Calculated properties

Compound	Symmetry	Case	measured	Functional	Remark	Calculated Eg [eV]
monoclinic sulphur dioxide	P21	-	-	r²SCAN+D3(BJ)	-	2.78
CuAu-type copper indium diselenide	-	+3% biaxial strain in the (001) plane, other dimensions held	unstrained CuInSe2 (chalcopyrite, I-42d): band gap 0.99 eV	DFT (LDA)	-	0.00
trigonal Cd3MgSeTe3	P3m1	-	-	rMS-RPBEl	-	0.86
monoclinic lanthanum orthoantimonate	C2/c	-	-	DD-r²SCANH	-	5.16
monoclinic CdCu2GeTe2Se2	C2	-	-	PBE0	-	1.45
hexagonal W2Ta3N5	P-6m2	on the lattice of Ta3Nb2N5	-	hybrid DFT (HSE06)	-	0.00
Rb2ScInI2Br4	P-1	-	-	mTASK	-	3.22
monoclinic HgHf2I2Br2	C2/m	on the lattice of Ti2HgI2Br2	-	DFT (LDA)	doubtful: it relaxed to a cell whose proportions differ from the given one's by over 8%	0.41
rhombohedral InSbGeTe4	R3m	-	-	DFT (LDA)	doubtful: the gap is so narrow that the bands may be crossed or inverted	0.06
orthorhombic AgCNS	Pnnm	-0.75% biaxial strain in the (001) plane	AgCNS (C2/c): band gap 3.4 eV (powder, nanostructure, diffuse reflectance)	DFT (r2SCAN)	-	2.72
orthorhombic Bi2PtSr	Cmmm	-	-	hybrid DFT (HSE06)	-	0.00
tetragonal PbCa4Te5	I4/mmm	at 0.5 GPa	-	hybrid DFT (HSE06)	-	1.71
Li6OTe2	P-3m1	-	-	DD-RSH-CAM	-	2.84
tetragonal In4AsSb3	I-42m	-	-	EV93	doubtful: so small a gap may close between the k-points	0.05
BaCa2P2	P-3m1	+3% uniaxial strain along [11-20]	-	rev-vdW-DF2	-	1.37
monoclinic Sr3BaRa2Se6	Cm	-	-	hybrid DFT (HSE06)	-	2.95